Calculated properties

## Co$_{2}$Cu (P-6m2, No. 187), at the lattice parameters of RhCo$_{2}$
GGA-PBE results
net magnetization: 1.10 μB/atom

## AsEuISr (R3m, No. 160), shear strain of +2.25% between the [1-100] and [0001] directions
GGA-PBEsol results
net magnetization: 1.75 μB/atom

## Co$_{7}$Ge$_{6}$Hf$_{4}$ (Im-3m, No. 229)
GGA-PBE results
net magnetization: 0.00 μB/atom

## MnO$_{4}$Ru (Cmmm, No. 65)
GGA-PBE results
remark: doubtful
net magnetization: 0.22 μB/atom

## Fe2PtNi9 (P4/mmm)
RPBE results
net magnetization: 1.00 μB/atom

## Co$_{3}$Mn (Pm-3m, No. 221)
rev-vdW-DF2 results
remark: doubtful
net magnetization: 0.34 μB/atom
experiment: Co0.75Mn0.25 (alloy, Fm-3m): saturation moment per atom 0.5 μB (magnetisation)

## Bi$_{2}$FeO$_{6}$Sc (R3, No. 146), under uniaxial strain of +1.5% in the [0001] direction
HSEsol results
remark: not the ground state
net magnetization: 0.50 μB/atom

## AlMn$_{2}$Ta (Fm-3m, No. 225)
GGA-PBEsol results
net magnetization: 0.50 μB/atom

## CoMnNi$_{6}$ (C2/m, No. 12)
GGA-PBEsol results
net magnetization: 1.08 μB/atom

## Li$_{2}$Mn$_{3}$NbO$_{8}$ (Cc, No. 9)
r²SCAN results
net magnetization: 0.00 μB/atom

## Co$_{6}$Cu (P-3m1, No. 164)
GGA-PBEsol results
net magnetization: 1.34 μB/atom

## CdCoO$_{2}$ (Pmc2$_{1}$, No. 26), ferromagnetic
GGA-PBE results
net magnetization: 0.76 μB/atom

## Fe4V2O9 (P21/c)
r²SCAN results
net magnetization: 0.00 μB/atom

## AgFe$_{5}$Ni$_{4}$Pt$_{2}$ (Pmm2, No. 25), shear strain of +2.25% between the [010] and [001] directions
GGA-PBEsol results
net magnetization: 1.38 μB/atom

## AuTi (Pmma, No. 51), at p = 9 GPa
LDA results
net magnetization: 0.12 μB/atom

## 1T-CrSe$_{2}$, ε$_{biax}$ = -3% in the (0001) plane
r²SCAN results
net magnetization: 0.76 μB/atom

## bcc Ni
GGA-PBEsol results
net magnetization: 0.52 μB/atom
experiment: Ni (bcc, Im-3m): saturation moment per atom 0.52 μB (film under 3.5 nm thick on GaAs(001))

## Ti3Co3Ge2Si (P-6), +3% biaxial strain in the (10-10) plane, other dimensions held
GGA-PBE results
net magnetization: 0.06 μB/atom

## Cs$_{2}$F$_{6}$FeNa (Fm-3m, No. 225)
r²SCAN results
remark: doubtful: the cell isn't fully relaxed
net magnetization: 0.50 μB/atom

## Cl$_{3}$Mn, two-dimensional crystal, at the lattice parameters of TiCl$_{3}$
GGA-PBE results
net magnetization: 1.00 μB/atom

## RhCoAl2 (P4/mmm)
GGA-PBEsol results
net magnetization: 0.04 μB/atom

## BCoFe (Ima2, No. 46), ε$_{biax}$ = +1.5% in the (001) plane
GGA-PBEsol results
net magnetization: 0.98 μB/atom

## B$_{2}$CrZr$_{2}$ (P4/mbm, No. 127), ferromagnetic
GGA-PBE results
net magnetization: 0.18 μB/atom

## MnNa$_{4}$O$_{8}$V$_{3}$ (P-1, No. 2)
PBE+U results
net magnetization: 0.12 μB/atom

## CdNb$_{2}$Ni$_{2}$O$_{9}$ (Cmc2$_{1}$, No. 36)
r²SCAN results
net magnetization: 0.21 μB/atom

## S$_{4}$VW (P-3m1, No. 164)
r²SCAN results
net magnetization: 0.15 μB/atom

## KFeF3 (P4/mmm), +4.5% shear strain between [001] and [110]
GGA-PBEsol results
net magnetization: 0.00 μB/atom

## AgFeO2 (Cmcm), +3% uniaxial strain along [100], other dimensions held
vdW-DF-C09 results
net magnetization: 0.00 μB/atom

## perovskite-type Mn₄C
GGA-PBEsol results
remark: doubtful
net magnetization: 0.00 μB/atom

## VSeTe, sheet, +3% uniaxial strain in its plane, at right angles to a shortest lattice vector
LDA results
net magnetization: 0.19 μB/atom

## iron microcline (FeKO$_{8}$Si$_{3}$)
PBE+U results
net magnetization: 0.00 μB/atom

## NbO$_{4}$V (Cmmm, No. 65), ε$_{biax}$ = +2% in the (010) plane
GGA-PBEsol results
net magnetization: 0.31 μB/atom